We ran SevenNet-0 (machine-learned potential) on Ti₂GaC MAX phase and found that its V/N is 14 Å^3/atom.

We ran MACE-MPA-0 (machine-learned potential) on trigonal PdNi₆Si₄ (P3m1, no. 156) and found that its V/N is 12 Å^3/atom.

When tetragonal LiHg₂AlSe₄ (I4̄, no. 82) is calculated with GGA-PBEsol, the V/N is 25 Å^3/atom.

We ran GFN1-xTB (tight binding) on trigonal InGaP₂ (P3m1, no. 156) ((0001)-plane biaxial strain: +0.75%) and found that its V/N is 24 Å^3/atom.

We ran HSE on InGaWO6 (P-31c) and found that its V/N is 11 Å^3/atom.

We ran GGA-PBEsol on tetragonal Ba₅As₂OSe (P4/mmm, no. 123) and found that its V/N is 33 Å^3/atom.

When tetragonal Ti₂Mo₂Ru (I4/mmm, no. 139) (uniaxial strain ε = +1.2% along [100]) is calculated with r²SCAN, the V/N is 15 Å^3/atom.

We ran GGA-PBEsol on tetragonal NdAuIn₃ (I4mm, no. 107) and found that its V/N is 25 Å^3/atom.

We ran LDA on tetragonal Sr₄PbS₅ (I4/mmm, no. 139) and found that its V/N is 26 Å^3/atom.

We ran r²SCAN on WCu (Pmma) and found that its V/N is 14 Å^3/atom.

We ran LDA on tetragonal LaCoAs (I4₁md, no. 109) and found that its V/N is 19 Å^3/atom.

When triclinic SrCaTi₄O₁₀ (P1, no. 1) ((100)-plane biaxial strain: -1%) is calculated with rigid-ion Morse (force field), the V/N is 13 Å^3/atom.

We ran r²SCAN on orthorhombic Sc₆TeSe (Amm2, no. 38) ((001)-plane biaxial strain: +2%) and found that its V/N is 23 Å^3/atom.

We ran HSE on orthorhombic PbCd₄Se₅ (Imm2, no. 44) (uniaxial strain ε = -1.5% along [001]) and found that its V/N is 31 Å^3/atom.

When LaAgIn5 (P4/mmm) is calculated with BEEF-vdW, the V/N is 27 Å^3/atom.

We ran PET-MAD-S 1.6+D3(BJ) (machine-learned potential) on KSbF6 (Fm-3m) and found that its V/N is 23 Å^3/atom.

When Ti3AlN (Pm-3m) (+3.6% uniaxial strain along [001]) is calculated with r²SCAN-L, the V/N is 14 Å^3/atom.

We ran rMS-RPBEl on rhombohedral MgGeH₆ (R3̄, no. 148) and found that its V/N is 10 Å^3/atom.

When cubic PdCu₄Ag (F4̄3m, no. 216) is calculated with LDA, the V/N is 12 Å^3/atom.

We ran r²SCAN+SOC on Ti3Sn (Pm-3m) (-1.2% biaxial strain in the (110) plane) and found that its V/N is 18 Å^3/atom.

We ran EAM (force field) on Ta3Pd (Cmmm) (at 8 GPa) (remark: doubtful: it relaxed to a cell whose proportions differ from the given one's by over 8%) and found that its V/N is 17 Å^3/atom.

When tetragonal Pt₅SnSb (P4/mmm, no. 123) (12 GPa) is calculated with SevenNet-l3i5 (machine-learned potential), the V/N is 17 Å^3/atom.

When B2 ScSb is calculated with HSEsol, the V/N is 23 Å^3/atom. Experimentally, ScSb (Fm-3m) has a volume of 24.87 Å³/atom (diffraction).

When tetragonal CdHg₂ZnTe₄ (I4̄, no. 82) ((001)-plane biaxial strain: +1.6%) is calculated with HSE, the V/N is 34 Å^3/atom.